We ran PBE+D3(BJ) on trigonal InGa₃Se₄ (P3m1, No. 156) (-1% biaxial strain in the (0001) plane) and found that its electron band mass is 0.10 m_e.
We ran r2SCAN on hexagonal CdTe and found that its calculated band gap E_g is 1.2 eV. Measurements on CdTe (P63mc) find a band gap of 1.47 eV (film, UV-Vis absorption).
When CsInS3 (P21/c) is calculated with PBEsol, the cell volume per atom is 33 Å3/atom.
We ran r2SCAN on tetragonal TaNbIr₂ (P4/mmm, No. 123) (+1.6% biaxial strain in the (001) plane) and found that its DOS within ~0.2 eV of E_F is 0.785 states/eV per atom, its strain energy is 11.59 meV per atom and its ⟨σ_∥⟩ (tension positive) is 7.248 GPa.
We ran HSE06@PBE on a sheet of Hf2Pt2Se3S5 (+3% biaxial strain in its plane) and found that its calculated band gap E_g is 1.9 eV.
We ran PBE on orthorhombic NdGeSi (Imma, No. 74) (-4.5% biaxial strain in the (001) plane, other dimensions held) and found that its largest local magnetic moment (spin contribution) is 3.040 μB and its ⟨σ_∥⟩ (tension positive) is -7.260 GPa.
We ran PBEsol on monoclinic TaNb₃Bi₄ (C2, No. 5) and found that its cell volume per atom is 22 Å3/atom.
When TaNbN2 (Cm) is calculated with WC, the calculated band gap E_g is 0.5 eV.